Simulation summary

## Ga2InAsSb2 (Cm)
vdW-DF3-opt1 results
remark: doubtful: it includes the strain energy of another functional's geometry
ΔH_f: -0.14 eV per atom

## Ga2Cu2Se3Te (C2)
DFT-r2SCAN results
cell volume per atom: 23.1 Å^3/atom

## geikielite (TiMgO3), ε_[0001] = -3%, uniaxial
DFT-PBEsol results
remark: without LO-TO splitting
highest-frequency Γ mode without LO–TO splitting: 708 cm⁻¹
observed: unstrained TiMgO3 (R-3): highest zone-centre phonon = 714 cm⁻¹ (powder, 293 K, Raman spectroscopy)

## Bi2GaBaLi (I-4m2)
DFT-HSE06 results
remark: doubtful: it includes the strain energy of another functional's geometry
ΔH_f: -0.65 eV per atom

## AgCuCdGeSe4 (I-4)
r2SCAN+rVV10 results
ΔH_f: -0.37 eV per atom

## W3Ta2CN4 (P3m1)
DFT-PBEsol results
B_0: 389 GPa

## RbY2CsS4 (P-6m2)
PBEsol+SOC results
cell volume per atom: 27.1 Å^3/atom

## Lu4S4TeSe (C2/m)
PET-MAD-S 1.6 (machine-learned potential) results
cell volume per atom: 26.8 Å^3/atom